DFT results

ZnAl2S4 (space group P-42m)
functional: DFT (LDA)
V/N: 19.5 Å^3/atom
experiment: ZnAl2S4 (Fd-3m): volume = 17.88 Å³/atom (diffraction)

ordered Mg0.4Zn0.6Te (space group I-4m2)
functional: DFT (r2SCAN)
V/N: 30.6 Å^3/atom

NaBa4CuC2O10 (space group I-42m), under an applied pressure of 12 GPa
functional: DFT (r2SCAN)
V/N: 12.9 Å^3/atom

B4As3N (space group P-43m)
functional: MACE-MPA-0+D3(BJ) (machine-learned potential)
V/N: 11.8 Å^3/atom

Sc3As2Bi (space group P-3m1)
functional: HISS
V/N: 22.3 Å^3/atom

rutile-type WO2
functional: TM
V/N: 11.2 Å^3/atom
experiment: WO2 (P21/c): volume = 11.09 Å³/atom (diffraction)

YRhC2 (space group Amm2), uniaxial strain ε = -1% along [010]
functional: OFR2
V/N: 13.1 Å^3/atom

WPt2Cu (space group P4/mmm), +1.5% biaxial strain parallel to (100)
functional: EAM (force field)
V/N: 15.0 Å^3/atom

CaEuSn4 (space group P2/m)
functional: HISS
remark: doubtful: it relaxed to a cell whose proportions differ from the given one's by over 8%
V/N: 31.3 Å^3/atom

ordered In0.5Ga0.5As (space group P3m1)
functional: PET-OMAD-S (machine-learned potential)
V/N: 25.5 Å^3/atom

LaPtSi (space group I4_1md)
functional: DFT (LDA)
V/N: 21.3 Å^3/atom

CuAs3O8 (space group C2/m)
functional: DFT (r2SCAN)
remark: doubtful: two programs disagree under PBEsol
V/N: 13.2 Å^3/atom

Sr4Zr3PbO12 (space group Im-3m)
functional: r2SCAN+rVV10
V/N: 14.3 Å^3/atom

AuGeAs2 (space group C2/m), under an applied pressure of 10 GPa
functional: DFT (PBEsol)
V/N: 17.7 Å^3/atom

ordered Cd0.5Zn0.5Al0.5In1.5O4 (space group R3m)
functional: SevenNet-l3i5 (machine-learned potential)
V/N: 13.1 Å^3/atom

ordered YSc0.5In0.5N2 (space group P4/mmm)
functional: MACE-MPA-0 (machine-learned potential)
V/N: 13.6 Å^3/atom

CaC2-type SrC2, -0.5% biaxial strain parallel to (100)
functional: DFT (r2SCAN)
V/N: 19.0 Å^3/atom
experiment: unstrained SrC2 (I4/mmm): volume = 19.09 Å³/atom (diffraction)

CuAu (space group P6/mmm)
functional: DFT (PBEsol)
V/N: 16.1 Å^3/atom
experiment: CuAu (P4/mmm): volume = 14.39 Å³/atom (diffraction)

Sc2AsPS8 (space group P1)
functional: rVV10
V/N: 22.7 Å^3/atom

NbRuAs (space group F-43m)
functional: MS2
V/N: 17.2 Å^3/atom

BeO (space group P4_2/mnm), +3% biaxial strain parallel to (110)
functional: DFT (PBEsol)
V/N: 7.4 Å^3/atom
experiment: unstrained BeO (P42/mnm): volume = 6.97 Å³/atom (diffraction)

ordered Cd0.4Hg0.4Zn0.2Se (space group Imm2)
functional: Stillinger-Weber (force field)
V/N: 26.8 Å^3/atom

Mg2Ru3In (space group Cmmm)
functional: hybrid DFT (HSE06)
V/N: 15.5 Å^3/atom

ordered Ba0.5Sr0.5Te (space group R-3m), uniaxial strain ε = +3% along [11-20]
functional: optB86b-vdW
V/N: 40.1 Å^3/atom